## hcp Hf, at 3 GPa
r2SCAN results
volume: 21.9 Å³/atom
observed: Hf (P63/mmc) at ambient pressure: volume = 22.35 Å³/atom (diffraction)

## Hf2ZrNbO8 (Amm2)
r2SCAN results
remark: doubtful
density of states within about 0.4 eV of the Fermi level: 0.304 states/eV per atom

## PtCoGe2 (Pmc21, #26)
revTPSS results
density of states within about 0.2 eV of the Fermi level: 0.251 states/eV per atom

## CdHgZn2Se4 (P3m1, #156)
Stillinger-Weber (force field) results
lowest optical phonon at the zone centre (negative if imaginary): 41.20 cm⁻¹

## RhPt (R-3m), +2.4% shear strain between [1-100] and [11-20]
PBE results
lowest optical phonon at the zone centre (negative if imaginary): 115.3 cm⁻¹

## PbTiI6 (R3, #146)
MS2 results
hole mass (harmonic mean over directions): 0.805 m_e

## SnSi4Ge5 (Cm, #8), (010)-plane biaxial strain: +1.2%
PBE results
lattice constant a: 13.57 Å
lattice constant b: 4.028 Å
lattice constant c: 10.03 Å
density: 4.134 g/cm³
mean distance to the nearest neighbour: 2.465 Å
shortest distance from Ge to its first shell of neighbours: 2.436 Å

## LiCuAl2 (P-3m1, #164)
PET-MAD-S 1.6 (machine-learned potential) results
lowest optical phonon at the zone centre (negative if imaginary): 171.9 cm⁻¹